Simulation summary

crystal & symmetry & system & experiment & method & remark & result \\
\hline
AlSrSiH & P3m1 & - & - & DFT (r2SCAN) & - & V/N 19.1 Å3/atom \\
Pd2AuCuSn & P3m1 & - & - & r2SCAN+SOC & doubtful: it includes the strain energy of another functional's geometry & E$_{form}$ -0.12 eV/atom \\
W$_2$Ta & I4/mmm & - & - & PET-OMAD-S (machine-learned potential) & - & bulk modulus K 251 GPa \\
ordered Mg$_2$Si$_{0.25}$Ge$_{0.75}$ & Pm$\bar{3}$m & - & - & PET-OMAD-S (machine-learned potential) & - & V/N 21.3 Å3/atom \\
cassiterite (tin dioxide) & - & -4.5% biaxial strain in the (001) plane & unstrained SnO2 (P42/mnm): thermal conductivity = 0.29 W/(cm K), or 29 W/(m K), thermal conductivity = 98 W/(m K) (along c, 300 K); unstrained SnO2 (rutile, P42/mnm): thermal conductivity = 55 W/(m K) (in the basal plane) & PET-OMAD-S (machine-learned potential) & - & orientation-averaged phonon thermal conductivity at 300 K 21.31 W/(m·K); κ$_L$ perpendicular to c at 300 K 20.17 W/(m·K); κ$_L$ along the c axis at 300 K 23.57 W/(m·K); mean phonon thermal conductivity κ$_{ph}$ at 300 K, excluding phonon-isotope scattering 21.87 W/(m·K) \\
MgCuO2 & R3m & - & - & DFT (r2SCAN) & - & density 4.316 g cm⁻³; average nearest-neighbor distance ⟨d$_{NN}$⟩ 1.937 Å; lattice parameter a 3.202 Å; average Cu-site bond length (4 nearest neighbors) 1.963 Å \\
NiRuAl2 & P4/mmm & - & - & DFT (PBEsol) & - & density 7.085 g cm⁻³; average nearest-neighbor distance ⟨d$_{NN}$⟩ 2.534 Å; lattice parameter a 2.971 Å; c-axis length 5.675 Å; average Ru-site bond length (8 nearest neighbors) 2.538 Å \\
ZnBeS$_2$ & P6$_3$mc & - & - & DFT (PBEsol) & - & V/N 16.7 Å3/atom \\
zinc-blende ZnTe & - & at 1 GPa & ZnTe (F-43m) at ambient pressure: volume = 28.22 Å³/atom (diffraction) & DFT (PBEsol) & - & V/N 27.4 Å3/atom \\
half-Heusler PdScSb & F$\bar{4}$3m & at 6 GPa & - & DFT (PBEsol) & - & computed smallest direct gap 1.304 eV \\
2H-germanium carbide & - & +2% biaxial strain in the (0001) plane, other dimensions held & - & PBEsol+D3(BJ) & - & computed band-gap energy 2.26 eV \\
zinc-blende cadmium telluride & F$\bar{4}$3m & -2.4% biaxial strain in the (001) plane & unstrained CdTe (F-43m): band gap = 1.5 eV (single crystal, 300 K, photoacoustic absorption edge) & PBE0 & - & computed smallest direct gap 2.116 eV \\
rock-salt hafnium nitride & Fm$\bar{3}$m & +2.4% biaxial strain in the (110) plane & - & DFT (PBEsol) & - & EPC constant λ 0.764; electron mean free path (EMFP) at 300 K 5.493 nm \\
rutile germanium dioxide & - & +1% biaxial strain in the (001) plane & - & DFT (PBEsol) & - & ε$_{zz}$ (z normal to the (001) plane) -0.601 % \\
vanadium arsenide (VAs) & P6$_3$/mmc & - & VAs (Pnma): band gap = 0 eV (metallic, no gap) & hybrid DFT (HSE06) & - & computed band-gap energy 0.00 eV \\
WZrC & P3m1 & - & - & DFT (r2SCAN) & without LO-TO splitting & top zone-centre optical mode 615 1/cm \\
rock-salt barium sulfide & - & +2.4% biaxial strain in the (001) plane & unstrained BaS (Fm-3m): density = 4.25 g/cm³ & DFT (PBEsol) & - & density 4.224 g cm⁻³; average nearest-neighbor distance ⟨d$_{NN}$⟩ 3.151 Å; distance from barium to the closest atom in its first coordination shell 3.151 Å; longest Ba–neighbour distance in the first coordination sphere 3.251 Å; ε$_{zz}$ (z normal to the (001) plane) -0.742 % \\
GaInNAs & P3m1 & - & - & DFT (LDA) & - & V/N 18.1 Å3/atom \\
ordered Mg$_{0.5}$Zn$_{0.5}$Te & P$\bar{4}$m2 & - & - & PBEsol on HSE06 bands + spin-orbit coupling & - & directionally averaged electron mobility at 300 K 671.3 cm2/V·s; electron mobility in the ab plane at 300 K 681.4 cm2/V·s; electron mobility parallel to c at 300 K 651.1 cm2/V·s; mean mobility of electrons parallel to the strained plane at T = 300 K 681.4 cm2/V·s; electron mobility μ$_⊥$ (perpendicular to the strained plane, T = 300 K) 651.1 cm2/V·s; hole mobility at 300 K averaged over x, y and z 64.99 cm2/V·s \\
MoVTaC$_2$ & R3m & - & - & DFT (PBEsol) & - & in-plane ρλ product 8.546 10⁻¹⁶ Ω m²; ρλ product along [001] 6.983 10⁻¹⁶ Ω m²; Poisson's ratio (Voigt–Reuss–Hill average) 0.281; speed of sound (longitudinal, polycrystalline) 6.798 km/s; S-wave velocity of the polycrystalline material 3.751 km/s; Debye temperature from elastic wave velocities 555.5 K \\
beryllium (Be) & P6$_3$/mmc & - & - & DFT (PBEsol) & - & electronic density of states near the Fermi level (within about 0.2 eV) 0.057 states/eV per atom \\
2H-LiNbS2 & P63/mmc & at 12 GPa & LiNbS2 (P63/mmc) at ambient pressure: a = 3.331, c = 12.9 Å & DFT (PBEsol) & - & lattice parameter a 3.234 Å; c-axis length 12.17 Å; density 4.942 g cm⁻³; average nearest-neighbor distance ⟨d$_{NN}$⟩ 2.395 Å; distance from niobium to the closest atom in its first coordination shell 2.435 Å; longest Nb–neighbour distance in the first coordination sphere 2.435 Å \\
ordered Sc$_{0.5}$In$_{0.5}$N & P4/mmm & +2.4% shear strain between [001] and [110] & - & PBE0 & - & computed smallest direct gap 2.747 eV \\
Na$_2$HI & P4/mmm & - & - & DFT (PBEsol) & - & bulk modulus K 17 GPa \\
ZnSc & Fd$\bar{3}$m & - & - & WC & - & electronic density of states near the Fermi level (within about 0.2 eV) 1.490 states/eV per atom; average v$_F$ 1.947 10⁵ m/s \\
rock-salt scandium arsenide & Fm$\bar{3}$m & +2% biaxial strain in the (001) plane & - & PET-OMAD-S (machine-learned potential) & - & strain energy 10.21 meV per atom; mean in-plane normal stress in the tension-positive convention 3.864 GPa \\
Al$_2$ScN$_3$ & I$\bar{4}$m2 & - & - & DFT (r2SCAN) & - & conduction-band effective mass 0.48 m0 \\
RbO$_3$I & R3m & - & band gap = 4.0 eV (powder) & DFT (LDA) & - & computed smallest direct gap 2.763 eV \\
AlB$_2$N$_3$ & I$\bar{4}$m2 & -1% biaxial strain in the (100) plane & - & PBEsol+D3(BJ) & doubtful & hole eff. mass (directional harmonic avg.) 0.809 m0 \\
antifluorite rubidium selenide & - & -1.5% biaxial strain in the (001) plane & - & DFT (PBEsol) & - & lowest zone-centre optic mode frequency (negative when imaginary) 78.10 1/cm \\
thallium tantalum selenide (Tl$_3$TaSe$_4$) & I$\bar{4}$3m & - & - & HSE06@PBE & - & computed band-gap energy 2.83 eV \\
2H-silicon carbide & P6$_3$mc & at 5 GPa & SiC (4H) at ambient pressure: hole mobility = 120 cm²/(V s) (300 K, bulk); SiC (4H, P63mc): electron mobility = 1000 cm²/(V s) (298 K, undoped); SiC (4H, P63mc) at ambient pressure: electron mobility = 1000 cm²/(V s) (along c), hole mobility = 120 cm²/(V s) (in the basal plane, 298 K), hole mobility = 120 cm²/(V s) (along c, 298 K) & PBEsol on HSE06 bands + spin-orbit coupling & - & directionally averaged electron mobility at 300 K 1607 cm2/V·s; electron mobility parallel to c at 300 K 2096 cm2/V·s; hole mobility at 300 K averaged over x, y and z 127.3 cm2/V·s; in-plane (ab) hole mobility at 300 K 134.1 cm2/V·s; hole mobility μ$_h$ along [001] at 300 K 113.8 cm2/V·s \\